Formula	Symmetry	Case	expt.	Method	Result
AgVO₃ (silver vanadium trioxide)	R-3	-	-	HSE06 hybrid DFT	theoretical minimum vertical band gap 2.733 eV
Nb₂GaScO₈	P-1	+4.5% biaxial strain in the (010) plane, other dimensions held	-	DFT (PBEsol)	theoretical minimum vertical band gap 2.789 eV
Cs2InCl5	P4/mmm	-1% uniaxial strain along [100]	-	DFT (PBEsol)	theoretical minimum vertical band gap 2.891 eV
AgAuCl4	C2/m	-	-	GW (G0W0 from PBE)	theoretical minimum vertical band gap 2.795 eV
cubic antiperovskite Ca₃GeO	Pm-3m	at 1 GPa	Ca3GeO (Imma): optical gap 0.8 eV (from a Tauc plot for a direct gap, at room temperature, by diffuse reflectance, on a pressed powder)	B3LYP	theoretical minimum vertical band gap 0.995 eV; median ħω of optical transitions 3.561 eV
ilmenite-type magnesium metasilicate	-	-1.5% uniaxial strain along [1-100]	unstrained MgSiO3 (enstatite, Pbca): band gap 8.8 eV (300 K, normal-incidence specular reflectance)	HSE06 hybrid DFT	theoretical minimum vertical band gap 8.403 eV; strain energy per atom 2.603 meV per atom; uniaxial stress (tension positive) -6.102 GPa
GeSb₆S₁₀	R-3m	-3% biaxial strain in the (0001) plane	-	HSE06 hybrid DFT	theoretical minimum vertical band gap 0.813 eV
chalcopyrite silver aluminum ditelluride	-	at 4.5 GPa	AgAlTe2 (chalcopyrite, I-42d) at ambient pressure: band gap 2.27 eV (300 K)	DFT (PBEsol)	theoretical minimum vertical band gap 1.405 eV